First-principles data

According to r²SCAN+rVV10, Ba₃B₂N₄ in #19 has a formation energy of -1.27 eV per atom.
At the r²SCANh level, BeCa₇Ge₁₆O₄₀ in #8 shows a volume of 10.7 Å³ per atom.
According to r²SCAN+rVV10, a BeGeSb₂(110) slab in #122 has a surface energy of 0.90 J/m².
At the a hydrogen-like model (on r²SCAN's band mass) level, La on Ba's site in Ba3Er2O5Te in P4/mmm (remark: a hydrogen-like estimate; 4f levels left out) shows a defect's deepest level by HSE06, from the nearer band edge of 0.00 eV and a dopant donor level below the conduction-band bottom, by HSE06 of 0.00 eV.
According to r2SCAN, Ga₈SiO₁₄ in #26 has a magnetic moment of 0.00 μB per atom.
According to r2SCAN, a neutral Al vacancy in Fe2Pt3Al in P4/mmm has a change of the net moment by a vacancy of 0.00 μB.
According to r2SCAN, SnY₃N₂ in #194 has a density of 6.13 g/cm³, an energy above competing phases of 51 meV/atom, a cohesive energy of 5.74 eV/atom and a states at Fermi level of 0.20 per eV per atom.
At the r2SCAN level, Sr2Ir in Fm-3m shows a formation energy of -0.11 eV per atom.
According to HSE06, SnHg₂SiP₄ in #82 has a calculated least direct gap of 1.17 eV.
According to r2SCAN, SrAg2SiS4 in I-42m has a density of 4.35 g/cm³, an energy above competing phases of -13 meV/atom and a cohesive energy of 4.02 eV/atom. Measurements on it find a density of 4.379 g/cm³ (tetragonal, X-ray density).
According to r²SCAN+rVV10, InCuY in #189 has a shear modulus of 47 GPa and a Young's modulus of 119 GPa.
At the r²SCAN+rVV10 level, AgIn24As7Se48 in P1 shows a density of 5.47 g/cm³, an energy above competing phases of 49 meV/atom, a cohesive energy of 3.21 eV/atom and a states at Fermi level of 0.00 per eV per atom.
According to r2SCAN, Ti₅Sc₃N₈ in #166 has a shear modulus of 193 GPa and a Young's modulus of 466 GPa.
According to HSE06, as a correction to r²SCAN+rVV10, the (102) surface of Ag2BeSiTe4 in I-4 has an ionisation energy by HSE06 of 5.58 eV and an electron affinity by HSE06 at the most stable face of 3.88 eV.
At the r2SCAN level, Sr₂Ge₃ in #63 shows a mean energy of a set of vacancies of 0.26 eV.
According to r²SCAN+U, Cr₈Sc₇YTe₈O₄₈ in #2 has a bulk modulus of 176 GPa.
According to r²SCAN+rVV10, a PdOsSb₆(10-1) slab in #12 has a surface energy of 1.09 J/m².
According to r2SCAN, SnAl₄Cu₁₅ in #123 has a density of 7.86 g/cm³, an energy above competing phases of 31 meV/atom, a cohesive energy of 3.93 eV/atom and a states at Fermi level of 0.26 per eV per atom.
At the r2SCAN level, K3YF6 in P21/c shows a density of 2.88 g/cm³, an energy above competing phases of 22 meV/atom and a cohesive energy of 4.76 eV/atom.
According to r²SCAN+rVV10, GaMg₂AgS₄ in #121 has a magnetic moment of 0.00 μB per atom.
According to r2SCAN, trirutile Ta₂CoO₆ has a volume of 11.4 Å³ per atom. As measured, it has a volume of 11.43 Å³/atom (diffraction).
At the r2SCAN level, Ga₃Ta₅N in #193 shows a magnetic moment of 0.00 μB per atom.
According to the study of adsorption in HSE06 (starting from r²SCAN's structures), an orthorhombic MgGeN₂(100) slab has an adsorption energy of O by HSE06 of 1.45 eV, an adsorption energy of S by HSE06 of -0.50 eV and an adsorption energy of O less that of S by HSE06 of 1.95 eV.
At the r2SCAN level, RuVP₂ in #26 shows a bulk modulus of 178 GPa.
At the HSE06 level, CdSnSbAs in Cc (remark: without spin-orbit coupling) shows a calculated band gap of 0.17 eV.
At the r2SCAN level, Ag3AsS4 in P-43m shows a magnetic moment of 0.00 μB per atom.
At the r²SCAN+rVV10 level, Cu₃Y₃Sb₄ in #220 shows a bulk modulus of 86 GPa.
At the r2SCAN level, Ag₅Sr in #191 shows a magnetic moment of 0.00 μB per atom.
According to r2SCAN, ZnZr₆O in #2 has a formation energy of -0.76 eV per atom.
At the r2SCAN level, LiIr2O6 in P321 (remark: the magnetic order is undecided) shows a largest atomic moment of 0.26 μB, a magnetisation of 0.00 T, a size of the spin polarisation at Fermi level of 1 % and a lead of parallel spins over the best other order of -2 meV per magnetic atom.
According to HSE06, ThSiO₄ in #141 has a magnetic moment of 0.00 μB per atom.
At the G0W0 from HSE06 with spin-orbit coupling level, Al₃LuC₃ in #194 (start: HSE06) shows a calculated band gap of 0.99 eV.